Calculated properties

NbWS2Se2 (No. 156) | PBE+D3(BJ) (remark: doubtful) | near-Fermi-level density of states (DOS, window half-width ≈ 0.4 eV) 0.381 states/eV per atom
WGeSi (No. 12), (010) biaxial strain, ε = -2.4% | DFT (PBEsol) | mean atomic volume 13.7 Å^3/atom
chalcopyrite ZnSiAs2 (I-42d) | GLLB-SC | calculated direct band gap 1.948 eV [experimental value: smallest direct gap 2.12 eV (300 K, reflectance spectra)]
tetradymite-type Sb2SeTe2, (0001) biaxial strain, ε = +1.6% | PBE+D3(BJ) | energy relative to the unstrained structure 3.590 meV/atom | mean in-plane normal stress in the tension-positive convention 1.202 GPa
ordered WSe1.75Te0.25 (No. 8), (100) biaxial strain, ε = -1.2% | PBE+D3(BJ) | mean atomic volume 20.1 Å^3/atom
In3GaAl2N6 (No. 156), P3m1 configuration, 12% heteroatomic pairs | PET-OMat-S (machine-learned potential) | stiffness matrix element C44 63.36 GPa | maximum phonon frequency at Γ (simulation cell) 763.4 cm^-1 | relative energy taking the P3m1 atomic ordering with 25% unlike-species pairs as zero -3.187 meV/atom
nickel monosilicide (No. 194), starting from the wurtzite structure | RPBE | calculated bandgap energy 0.00 eV [experimental value: NiSi (Pnma): band gap 0 eV (metallic, no gap)]
Al2PAs (P3m1) | DFT (PBEsol) | directionally averaged hole effective mass (harmonic mean) 0.325 mₑ
CsPbCl2Br (No. 123), -1% [100] uniaxial strain | DFT (PBE) | mean atomic volume 39.9 Å^3/atom
ordered AlSe0.5S0.5 (No. 187), (0001) biaxial strain, ε = +0.8% | GW (G0W0@PBE) | calculated bandgap energy 2.08 eV
ordered Zr0.25Ti0.75O2 (No. 21) | DFT (PBEsol) | longest Zr–neighbour distance in the first coordination sphere 2.111 Å
In2GaP3 (P3m1), +1.5% uniaxial strain along [0001], other dimensions held | DFT (PBEsol) | directionally averaged hole effective mass (harmonic mean) 0.124 mₑ | energy relative to the unstrained structure 2.292 meV/atom | σ (uniaxial, tension positive) 2.054 GPa
MgF2 (Imma) | DFT (PBEsol) | ΔE (vs. Pa-3 phase) 74.08 meV/atom
HfTi2N3 (Immm), +2.4% uniaxial strain along [100], other dimensions held | PET-OMat-S (machine-learned potential) | energy relative to the unstrained structure 7.802 meV/atom | σ (uniaxial, tension positive) 9.908 GPa
TiCrCSi (No. 160), external pressure of 6 GPa | revTPSS | mean atomic volume 11.3 Å^3/atom
ordered Ba0.5Ca0.5CuO2 (No. 38), external pressure of 8 GPa | WC | near-Fermi-level density of states (DOS, window half-width ≈ 0.2 eV) 0.182 states/eV per atom
rock-salt PbSe (Fm-3m) | CHGNet 0.3.0 (machine-learned potential) | polycrystalline P-wave velocity 2.248 km s⁻¹ | speed of sound (shear waves, polycrystal) 0.730 km s⁻¹ | Debye temperature from elastic constants 79.54 K [experimental value: longitudinal speed of sound 3.2 km/s (300 K, ultrasonic pulse-echo), transverse speed of sound 1760 m/s (NaCl type), Debye temperature 138 K (200 K, calorimetric)]
ordered Cd0.75Zn0.25Se (No. 8), (010) biaxial strain, ε = +1% | SevenNet-0 (machine-learned potential) | mean atomic volume 28.6 Å^3/atom
ordered Sr0.5Ca0.5RuO3 (No. 121), +2% [100] uniaxial strain | r2SCAN meta-GGA | lattice parameter c 7.601 Å | theoretical density 5.944 g/cc | average nearest-neighbor distance 2.059 Å | shortest Sr nearest-neighbour distance 2.501 Å | longest Sr–neighbour distance in the first coordination sphere 3.038 Å | avg. transverse strain εT -0.629 %
NbTi5C2N2 (No. 5), +2% biaxial strain parallel to (001), zero out-of-plane strain | DFT (PBEsol) | near-Fermi-level density of states (DOS, window half-width ≈ 0.2 eV) 0.627 states/eV per atom | energy relative to the unstrained structure 15.21 meV/atom | mean in-plane normal stress in the tension-positive convention 10.34 GPa
HfVCSi (No. 160), external pressure of 20 GPa | WC (remark: doubtful: the smearing may have much effect on the result) | magnetization M 0.00 Bohr magnetons per atom
bismuth monotelluride (No. 164), (0001) biaxial strain, ε = -2% | PBE+D3(BJ) | calculated bandgap energy 0.00 eV
Fe7Co (Im-3m), -3% uniaxial strain along [110] | DFT (PBEsol) | magnetization M 2.25 Bohr magnetons per atom
ordered Ba0.5Sr0.5TiO3 (No. 8) | rigid-ion Morse (force field) (remark: doubtful) | minimum optical phonon frequency ω_min at the Γ point (imaginary modes negative) 117.6 cm^-1
calcium chloride, ultrathin sheet, biaxial in-plane strain ε = +1.2% | r2SCAN meta-GGA | energy relative to the unstrained structure 0.917 meV/atom | mean normal membrane stress (tension positive) 0.380 N/m
marcasite-type RuSb2 (Pnnm) | r2SCAN meta-GGA | calculated direct band gap 0.611 eV [experimental value: smallest direct gap 0.79 eV (orthorhombic marcasite-type, single crystal, along c, infrared reflectivity)]
hcp Mg (P63/mmc), -2% biaxial strain in the (0001) plane | PET-OMAD-S (machine-learned potential) | mean atomic volume 21.7 Å^3/atom [experimental value: unstrained Mg (P63/mmc): volume 23.79 Å³/atom (diffraction)]
alpha-NaS (P-62m), +3% uniaxial strain along [11-20] | DFT-LDA | calculated bandgap energy 0.63 eV
SnPbGe2 (Pmm2), +1.5% shear strain between [010] and [100] | r2SCAN meta-GGA | near-Fermi-level density of states (DOS, window half-width ≈ 0.2 eV) 0.146 states/eV per atom | energy relative to the unstrained structure 0.381 meV/atom | shear component of the stress tensor 0.268 GPa
AlB2N3 (No. 8), +2% [001] uniaxial strain | HSE06@PBE | calculated bandgap energy 4.23 eV
GeBiSbTe4, ultrathin sheet, biaxial in-plane strain ε = +0.5% | revPBE (remark: doubtful: the gap is so narrow that the bands may be inverted) | CBM effective mass 0.09 mₑ
ordered W0.5Mo0.5N (No. 156), +1% [11-20] uniaxial strain | MS2 | near-Fermi-level density of states (DOS, window half-width ≈ 0.2 eV) 0.672 states/eV per atom